First-principles data

With r²SCAN, we obtain for Co<sub>4</sub>PtAl<sub>5</sub> in P4/mmm (ε<sub>biax</sub> = -0.8% in the (001) plane) a lattice parameter a of 2.782 angstrom, a unit cell dimension c of 15.22 angstrom, a ρ of 7.976 g/cm^3, a mean nearest-neighbour (NN) spacing of 2.465 angstrom, a shortest Pt–X distance (X in the first shell) of 2.682 angstrom and a longest Pt bond length in the first coordination shell of 2.782 angstrom.
Calculations on HfMoW2Si4 in #47 with r²SCAN yield a lattice parameter a of 3.342 angstrom, a cell parameter along the b axis of 4.601 angstrom, a unit cell dimension c of 7.792 angstrom, a ρ of 10.46 g/cm^3 and a mean nearest-neighbour (NN) spacing of 2.544 angstrom.
Calculations on TaSn<sub>3</sub>SSe<sub>7</sub> in P3m1 (ε<sub>biax</sub> = -0.5% in the (0001) plane) with r2SCAN+D3(BJ) yield a lattice parameter a of 3.705 angstrom, a unit cell dimension c of 24.85 angstrom, a ρ of 6.305 g/cm^3, a mean nearest-neighbour (NN) spacing of 2.652 angstrom, a shortest Se–X distance (X in the first shell) of 2.633 angstrom and a longest Se bond length in the first coordination shell of 2.680 angstrom.
With r²SCAN, we obtain for B20 CrSi a lattice parameter a of 4.558 angstrom, a ρ of 5.619 g/cm^3 and a mean nearest-neighbour (NN) spacing of 2.283 angstrom. When it is measured, a = 4.629 Å (B20 (FeSi type), X-ray diffraction) and the density is 5.38 g/cm³ (B20).
With r2SCAN+D3(BJ), we obtain for C10H10Cl2HgN6O2 in P-1 (at 4.5 GPa) a lattice parameter a of 3.514 angstrom, a cell parameter along the b axis of 6.030 angstrom, a unit cell dimension c of 14.09 angstrom, a ρ of 3.011 g/cm^3, a mean nearest-neighbour (NN) spacing of 1.268 angstrom and a shortest H–X distance (X in the first shell) of 1.012 angstrom. When C10H10Cl2HgN6O2 (P-1) is measured, a = 3.845, b = 6.417, c = 14.854 Å (single crystal, 298 K, single-crystal X-ray diffraction, on the paper's own axes).
Calculations on ZrCr<sub>6</sub>Ge<sub>6</sub> in P6/mmm (uniaxial [0001] strain of -2.25%) with r²SCAN yield a lattice parameter a of 5.036 angstrom, a unit cell dimension c of 8.049 angstrom, a ρ of 7.883 g/cm^3, a mean nearest-neighbour (NN) spacing of 2.505 angstrom, a shortest Zr–X distance (X in the first shell) of 2.772 angstrom and a longest Zr bond length in the first coordination shell of 3.219 angstrom.
With r²SCAN, we obtain for Y<sub>2</sub>CoPdC in P4/mmm (ε<sub>biax</sub> = +1% in the (001) plane) a lattice parameter a of 5.017 angstrom, a unit cell dimension c of 3.562 angstrom, a ρ of 6.578 g/cm^3, a mean nearest-neighbour (NN) spacing of 2.331 angstrom, a shortest Co–X distance (X in the first shell) of 1.781 angstrom and a longest Co bond length in the first coordination shell of 1.781 angstrom.
Calculations on RuO<sub>4</sub> in C2/c (P = 2 GPa) with HSE06+D3 yield a lattice parameter a of 9.033 angstrom, a cell parameter along the b axis of 4.307 angstrom, a unit cell dimension c of 8.256 angstrom, a ρ of 3.822 g/cm^3, a mean nearest-neighbour (NN) spacing of 1.668 angstrom and a shortest Ru–X distance (X in the first shell) of 1.668 angstrom. Measurements on RuO4 (monoclinic, C2/c) at ambient pressure find a density of 3.29 g/cm³ (298 K).
Calculations on In<sub>3</sub>GaN<sub>3</sub>Sb in P3m1 (uniaxial [0001] strain of +1%) with r2SCAN+rVV10 yield a lattice parameter a of 3.360 angstrom, a unit cell dimension c of 15.16 angstrom, a ρ of 6.474 g/cm^3, a mean nearest-neighbour (NN) spacing of 2.164 angstrom, a shortest N–X distance (X in the first shell) of 1.924 angstrom and a longest N bond length in the first coordination shell of 2.213 angstrom.
Calculations on MgZnPt<sub>6</sub> in Fm-3m with r²SCAN yield a lattice parameter a of 7.823 angstrom, a ρ of 17.48 g/cm^3, a mean nearest-neighbour (NN) spacing of 2.766 angstrom, a shortest Mg–X distance (X in the first shell) of 2.766 angstrom and a longest Mg bond length in the first coordination shell of 2.766 angstrom.
Calculations on Hf<sub>4</sub>ZnGaN<sub>2</sub> in P-6m2 (uniaxial [11-20] strain of +3%) with r²SCAN yield a lattice parameter a of 3.223 angstrom, a unit cell dimension c of 13.62 angstrom, a ρ of 11.69 g/cm^3, a mean nearest-neighbour (NN) spacing of 2.378 angstrom, a shortest N–X distance (X in the first shell) of 2.208 angstrom and a longest N bond length in the first coordination shell of 2.263 angstrom.
Calculations on GaAlSb<sub>2</sub> in Pmm2 with r²SCAN yield a lattice parameter a of 4.360 angstrom, a cell parameter along the b axis of 4.360 angstrom, a unit cell dimension c of 18.45 angstrom, a ρ of 4.832 g/cm^3 and a mean nearest-neighbour (NN) spacing of 2.666 angstrom.